Ba3Pd2As3 (space group Cmcm) by r2SCAN+rVV10 → bulk modulus 55 GPa
BiCu3S4 (space group Pmn21) by DFT (r2SCAN) → bulk modulus 74 GPa
orthorhombic USm2S5 (space group No. 62) by DFT (r2SCAN) → bulk modulus 79 GPa
MoZn3 (space group Pm-3m) by DFT (r2SCAN) → bulk modulus 154 GPa
cubic Cu5La (space group No. 216) by DFT (r2SCAN) → bulk modulus 106 GPa
Ca3Te2 (space group R-3m) by r2SCAN+rVV10 → bulk modulus 31 GPa
tetragonal Al3ZnY (space group No. 107) by DFT (r2SCAN) → bulk modulus 84 GPa
Ca8Sn2Ge (space group C2/m) by DFT (r2SCAN) → bulk modulus 28 GPa
CuAu-type InCuTe2 by r2SCAN+rVV10 → bulk modulus 52 GPa; vs experiment: InCuTe2 (I-42d): bulk modulus 45 GPa (at room temperature)
monoclinic Fe2ScCaSi2C (space group No. 8) by DFT (r2SCAN) → bulk modulus 96 GPa
tetragonal Al4Mg8Sr (space group No. 139) by DFT (r2SCAN) → bulk modulus 47 GPa
orthorhombic Ga2Ag3Ca (space group No. 65) by DFT (r2SCAN) → bulk modulus 76 GPa